crystal, symmetry, case, experiment, method, remark, result
Pt4SSe4Te3, "P3m1, No. 156", +0.75% equibiaxial strain in (0001), -, PBE, "doubtful: the average over energy may be far from the value at the Fermi level itself, and can even change the other way", density of states N(E) averaged over approximately EF ± 0.4 eV 0.313 states/eV per atom
potassium gold bromide KAu2Br3, "Cmcm, No. 63", -, -, PBE+D3, doubtful: it includes the strain energy of another functional's geometry, formation energy per atom -0.59 eV per atom
ruthenium cobalt nickel silicide RuCo2NiSi8, "P2/m, No. 10", -1.2% equibiaxial strain in (100), -, PBE, -, density of states N(E) averaged over approximately EF ± 0.4 eV 0.358 states/eV per atom; strain-induced change in total energy 2.799 meV/atom; mean in-plane stress σ∥ (positive = tensile) -2.825 GPa
hexagonal diamond Si, -, "(0001) in-plane biaxial strain of +4.5%, no out-of-plane cell relaxation", "unstrained Si (4-layer polytype, P63/mmc): band gap = 1.2 eV (optical transmission)", SCC-DFTB (tight binding), -, computed band gap 0.39 eV
intermetallic VCr, "Pm-3m, No. 221", -, -, PET-OMat-S (machine-learned potential), without LO-TO splitting, highest phonon wavenumber at q = 0 (without LO–TO splitting) 313 cm-1
Hf2SSe3, P3m1, -1.2% uniaxial strain along [11-20], -, PBE+D3(BJ), -, volume per atom 23.4 Å³/atom
lithium manganese telluride LiMn2Te4, "Fd-3m, No. 227", -, -, rSCAN, -, magnetic moment 1.00 Bohr magnetons per atom
calcium zinc germanide Ca2ZnGe, "Fmmm, No. 69", -, -, PBE+D3, -, density of states N(E) averaged over approximately EF ± 0.4 eV 0.395 states/eV per atom
intermetallic AgCuIn2, "P3m1, No. 156", -, -, MACE-MPA-0 (machine-learned potential), -, lowest optical-branch frequency at the BZ center (negative for an imaginary mode) 38.89 cm-1
NbSTe, "R3m, No. 160", -, -, rVV10, -, formation energy per atom -0.76 eV per atom
vanadium tin selenide VSnSe4, "P-3m1, No. 164", uniaxial strain ε = -0.75% along [11-20], -, LDA, -, magnetic moment 0.18 Bohr magnetons per atom
hafnium zirconium niobium selenide HfZrNbSe6, "P3m1, No. 156", -, -, r²SCAN+rVV10, doubtful: it includes the strain energy of another functional's geometry, formation energy per atom -1.33 eV per atom